compound & space group & system & theory & remark & theoretical band gap [eV] & measured \\
\hline
BaV₂O₆ & C222 & - & HSE06 hybrid DFT & - & 4.51 & - \\
ZnGaGeAs₃ & C222₁ & - & G0W0 with spin-orbit coupling & - & 1.06 & - \\
Ca₉As₂S₆ & Pnma & - & HSE06 hybrid DFT & - & 1.47 & - \\
La₂O₃ & C2/m & - & HSE06 hybrid DFT & - & 4.32 & La2O3 (P-3m1): band gap = 5.5 eV (optical edge) \\
Sr24HfOsW6N32 & P1 & - & r2SCANh & - & 1.23 & - \\
In₂HfTe₄ & P3̄m1 & - & QSGW & - & 0.76 & - \\
GdAl₂₃GeSi₅O₄₈ & Pm & - & HSE06 hybrid DFT & - & 6.11 & - \\
PbSm₂ZrO₇ & Imma & - & HSE06 hybrid DFT & 4f levels left out & 3.43 & - \\
ScSbO₄ & P2/c & - & HSE06 hybrid DFT & - & 4.81 & - \\
La₃AuN & Pnma & - & r2SCAN meta-GGA & - & 0.00 & - \\
tetragonal inverse spinel Mg₂SnO₄ & - & - & HSE06 hybrid DFT & - & 4.81 & - \\
WReSi₄ & P4/mmm & - & r2SCAN meta-GGA & - & 0.00 & - \\
SnNbO₃F & Pna2₁ & start: r²SCAN & GW (G0W0@r2SCAN) & - & 3.98 & - \\
CuMoO4-III & P-1 & - & r2SCAN+U+rVV10 & - & 1.85 & - \\
Li5Ta6Se12 & Pnnm & - & r2SCAN meta-GGA & - & 0.00 & - \\
Si₉Se₂ & P4̄m2 & - & HSE06 hybrid DFT & - & 0.81 & - \\